Calculated properties

At the rev-vdW-DF2 level, B2 Ga1 N2 Sb1 in Fmm2 (remark: doubtful: it relaxed to a cell whose proportions differ from the given one's by over 8%) shows a ΔEf of -0.1 eV per atom.
At the vdW-DF2 level, C14H20MnN2O10 in P-1 shows a volume per atom of 9 Å³ per atom. Experimentally, C14H20MnN2O10 (P-1) has a volume of 9.37 Å³/atom (295 K, diffraction).
At the DFT (LDA) level, C3H3IN2O3 in P21/m (remark: doubtful) shows a hole eff. mass (directional harmonic avg.) of 1.698 m₀.
At the DFT-PBEsol level, HfZrS3 in C2/m (+0.8% uniaxial strain along [100]) shows a volume per atom of 19 Å³ per atom.
At the MEAM (force field) level, Mn2Fe3Ni3 in R-3m shows an arithmetic mean of the Voigt and Reuss shear moduli of 58.21 GPa, a VRH-averaged elastic modulus E of 156.6 GPa, an elastic tensor component C11 of 271.4 GPa, an elastic tensor component C12 of 129.5 GPa, an elastic tensor component C13 of 111.2 GPa and an elastic tensor component C33 of 271.6 GPa.
According to rSCAN, Bi1 O6 Sb1 Sr2 in R-3 (P = 12 GPa) (remark: doubtful) has a me* of 0.82 m₀.
At the DFT-PBEsol level, TiPd2Co in P4/mmm shows a crystal density of 9.908 g/cm^3, an average nearest-neighbor distance of 2.659 Å, a cell length a of 3.761 Å, a cell length c of 3.788 Å and a Ti-site bond length averaged over the 12 nearest neighbours of 2.666 Å.
According to DFT-r2SCAN, VOF (vanadium(III) oxyfluoride) in P41212 has a volume per atom of 11 Å³ per atom.
According to PET-OMat-S (machine-learned potential), Pt6 Sn1 Ta1 in P4/mmm (biaxial ε∥ = -3%, (001) plane) has a ΔE vs. the undeformed cell of 28.85 meV atom⁻¹ and an average in-plane normal stress (+ tensile, − compressive) of -10.01 GPa.
According to PET-OMat-S (machine-learned potential), Al1 Mo4 in I4/m has a volume per atom of 16 Å³ per atom.
According to GW (G₀W₀@HSE06), Hf1 S3 Se1 Ti1 in Cm has a calculated energy band gap of 1.2 eV.
According to MS2, Ag3 Co5 Sn4 Zr4 in P-43m (remark: doubtful: it includes the strain energy of another functional's geometry) has a ΔEf of -0.3 eV per atom.